Calculated properties

Within HSE06, cubic LiAg3 in No. 221 (on the lattice of PtAg3) (remark: without LO-TO splitting) is found to have a highest zone-center phonon frequency of 290 cm⁻¹. MgHfPtZn in F-43m (at 10 GPa) was studied in PBEsol+SOC (remark: without LO-TO splitting), where its highest zone-center phonon frequency equals 303 cm⁻¹. cubic Ca2AuBi in No. 225 (-1.5% biaxial strain in the (001) plane) was studied in r²SCAN (remark: without LO-TO splitting), where its highest zone-center phonon frequency equals 182 cm⁻¹. Within MACE-MPA-0 (machine-learned potential), rhombohedral Sc4S in No. 166 (at 0.5 GPa) (remark: without LO-TO splitting) is found to have a highest zone-center phonon frequency of 326 cm⁻¹. Within r²SCAN, rhombohedral CdZn4S3Te2 in No. 160 (+1.5% biaxial strain in the (11-20) plane, other dimensions held) (remark: without LO-TO splitting) is found to have a highest zone-center phonon frequency of 319 cm⁻¹. BaPbF6 in R-3 (+4.5% shear strain between [1-100] and [0001]) was studied in r²SCAN (remark: without LO-TO splitting), where its highest zone-center phonon frequency equals 514 cm⁻¹. Within WC, hexagonal silver trifluoride (AgF3) in No. 182 (remark: without LO-TO splitting) is found to have a highest zone-center phonon frequency of 486 cm⁻¹. Within r²SCAN, rhombohedral Sc4Y3N7 in No. 160 (remark: without LO-TO splitting) is found to have a highest zone-center phonon frequency of 626 cm⁻¹. CoPd3 in P4/mmm (-1% biaxial strain in the (001) plane) was studied in CHGNet 0.3.0 (machine-learned potential) (remark: without LO-TO splitting), where its highest zone-center phonon frequency equals 159 cm⁻¹. tetragonal ordered MgS0.2Se0.8 in No. 139 was studied in r²SCAN (remark: without LO-TO splitting), where its highest zone-center phonon frequency equals 324 cm⁻¹. Within SevenNet-l3i5 (machine-learned potential), rhombohedral CdIn2PbO6 in No. 146 (remark: without LO-TO splitting) is found to have a highest zone-center phonon frequency of 533 cm⁻¹. Within PBEsol, rhombohedral Cu3NbSe3Te in No. 160 (remark: without LO-TO splitting) is found to have a highest zone-center phonon frequency of 312 cm⁻¹. Pb5CdSe3Te3 in P3m1 was studied in GFN1-xTB (tight binding) (remark: without LO-TO splitting), where its highest zone-center phonon frequency equals 184 cm⁻¹. Within r²SCAN, tetragonal ZrAu in No. 129 (remark: without LO-TO splitting) is found to have a highest zone-center phonon frequency of 213 cm⁻¹. tetragonal TaZr4Zn3 in No. 123 was studied in PET-OMat-S (machine-learned potential) (remark: without LO-TO splitting), where its highest zone-center phonon frequency equals 190 cm⁻¹. Within PBEsol, chalcopyrite copper gallium sulfide (-1% uniaxial strain along [110]) (remark: without LO-TO splitting) is found to have a highest zone-center phonon frequency of 359 cm⁻¹. In the lab, unstrained CuGaS2 (chalcopyrite, I-42d) shows a highest zone-centre phonon of 372 cm⁻¹ (Raman spectroscopy). Within r²SCAN, monoclinic AgCdGaSe3 in No. 8 (on the lattice of AgCdInSe3) (remark: without LO-TO splitting) is found to have a highest zone-center phonon frequency of 242 cm⁻¹. tetragonal SrCaZr2N4 in No. 99 (on the lattice of SrCaTi2N4) was studied in HSE06 (remark: without LO-TO splitting), where its highest zone-center phonon frequency equals 914 cm⁻¹. Ba10LaMg in I4/mmm was studied in MACE-MPA-0 (machine-learned potential) (remark: doubtful: it relaxed to a cell whose proportions differ from the given one's by over 8%; without LO-TO splitting), where its highest zone-center phonon frequency equals 115 cm⁻¹. Within PET-OMAD-S (machine-learned potential), SrIn5 in F-43m (remark: without LO-TO splitting) is found to have a highest zone-center phonon frequency of 171 cm⁻¹. Within r²SCAN, cubic Fe7Pd in No. 229 (remark: without LO-TO splitting) is found to have a highest zone-center phonon frequency of 307 cm⁻¹. Mn3Co4Ge in I4/mmm (-0.8% biaxial strain in the (100) plane) was studied in PET-OMat-S (machine-learned potential) (remark: without LO-TO splitting), where its highest zone-center phonon frequency equals 302 cm⁻¹. Within PET-OMat-S (machine-learned potential), hexagonal hafnium monosulfide (HfS) in No. 194 (remark: without LO-TO splitting) is found to have a highest zone-center phonon frequency of 322 cm⁻¹. tetragonal InB3As2Sb2 in No. 115 was studied in PET-MAD-S 1.6 (machine-learned potential) (remark: without LO-TO splitting), where its highest zone-center phonon frequency equals 622 cm⁻¹.